Within DFT-PBEsol, InAlCO (P3m1, no. 156) ((0001) biaxial strain, ε = -1.2%) is found to have a volume of 13.5 A^3/atom. Within DFT (LDA), a 2D sheet of MoS2 (remark: without LO-TO splitting) is found to have a highest Γ-point phonon frequency of 478 1/cm. Within PBE+U, thortveitite-type Mn2V2O7 ((100) biaxial strain, ε = +2%) is found to have a volume of 13.5 A^3/atom. Experiment gives unstrained Mn2V2O7 (C2/m) a volume of 12.85 Å³/atom (diffraction). A 2D sheet of ScBiSb2Te6 (+1.5% equibiaxial in-plane strain) was studied in DFT-HSE06 (remark: doubtful), where its ionisation energy equals 5.19 eV. Within DFT-PBE, Zr2InS3 (P-3m1, no. 164) (pressurized to 1.5 GPa) is found to have a ΔV/V of -3.409 %. 24R-SiC was studied in DFT-PBEsol, where its lattice parameter a equals 3.081 Å, its unit-cell parameter c equals 60.44 Å, its mass density equals 3.216 g cm⁻³, its ⟨dNN⟩ equals 1.887 Å, its smallest first-neighbour distance of silicon equals 1.886 Å and its first-shell Si bond distance (max.) equals 1.894 Å. As measured, it has a = 3.073, c = 67.86 Å (27R). As measured, SiC (phase not stated) has a density of 3.2 g/cm³ (fiber). Within DFT-PBEsol, CuAu-ordered In0.5Ga0.5Sb (P-4m2, no. 115) is found to have an E_f of -0.08 eV/atom. Within DFT-PBE, orthorhombic ZnSiN2 (Pna21) (+1.5% uniaxial strain along [100]) is found to have a mh* (harmonic average over directions) of 1.155 m₀, a strain energy of 2.018 meV atom⁻¹ and a uniaxial stress (tension positive) of 4.540 GPa.